Compound, Symmetry, Case, experimental value, Method, Atomic volume [A^3/atom]
AgSnF8, "Cc, monoclinic", -, -, DFT (r2SCAN), 13.9
RbVMoF6, "Pmmm, orthorhombic", -, -, r2SCAN+U+rVV10, 15.8
BaCeO3, "Cmcm, orthorhombic", -, BaCeO3 (Pnma): volume = 17.01 Å³/atom (diffraction), DFT (r2SCAN), 17.1
RbFeMo2O8, "P-3, trigonal", -, -, DFT (r2SCAN), 17.1
BiSnI2, "R-3m, rhombohedral", -, -, DFT (r2SCAN), 42.2
NaAs2F7, "Pnnm, orthorhombic", -, -, r2SCAN+rVV10, 14.5
BiSeI, "Pnma, orthorhombic", -, "volume = 32.34 Å³/atom (293 K, diffraction)", vdW-DF3-opt2, 32.5
CdVI4, "Cm, monoclinic", -, -, DFT (PBEsol), 39.7
BaV2N4, "I-4, tetragonal", -, -, DFT (r2SCAN), 17.6
Ge2SiO6, P2/m, -, -, r2SCAN+rVV10, 9.7
Tl4YAgTe4, "P2_1/m, monoclinic", -, -, r2SCAN+rVV10, 33.2
SrCa2WO6, "Pc, monoclinic", -, -, DFT (r2SCAN), 13.4
Ba3AsI3, "P2_1/m, monoclinic", -, -, DFT (r2SCAN), 47.4
Ba2BiNbO6, R3, no spin, -, DFT (PBE), 16.2
WTeO6, "R32, rhombohedral", -, -, DFT (r2SCAN), 12.1
Li2Mn2(SO4)3, "Fmm2, orthorhombic", -, -, r2SCAN+U, 11.5
Cs3U3Se2S4, "C2/m, monoclinic", -, -, DFT (PBE), 30.9
CeCo2Ni3, "Cmmm, orthorhombic", -, -, DFT (r2SCAN), 13.5
Cs4CaCr3Cl12, "Im-3, cubic", -, -, DFT (r2SCAN), 27.6
SrIr2P2, "P3_221, trigonal", -, -, DFT (PBE), 18.9
Li3FeF6, "C2/m, monoclinic", -, -, DFT (r2SCAN), 10.1
NiMnO2, "R-3m, rhombohedral", -, -, DFT (r2SCAN), 9.8
monoclinic Lu2O3, C2/m, -, Lu2O3 (I213): volume = 14.02 Å³/atom (diffraction), DFT (PBE), 13.2
TbAg3Cd3, "Fmm2, orthorhombic", -, -, DFT (r2SCAN), 20.5
NaCoN, P21/c, -, -, DFT (r2SCAN), 13.3
InAl3O6, Cm, -, -, DFT (r2SCAN), 10.5
Sc4Be3Ge4, R3m, -, -, DFT (r2SCAN), 16.5
K2CaSnO4, "I-4, tetragonal", -, -, DFT (r2SCAN), 19.0
BeSiN2, "P-3m1, trigonal", -, BeSiN2 (Pna21): volume = 8.36 Å³/atom (diffraction), r2SCAN+rVV10, 8.7
Ta2RuRhSb2, "I-42d, tetragonal", -, -, DFT (PBE), 19.8
KSn2P2, P63/mmc, -, -, DFT (r2SCAN), 26.5
Ti3Al, "Fm-3m, cubic", -, "Ti3Al (P63/mmc): volume = 16.72 Å³/atom (300 K, diffraction)", DFT (r2SCAN), 16.9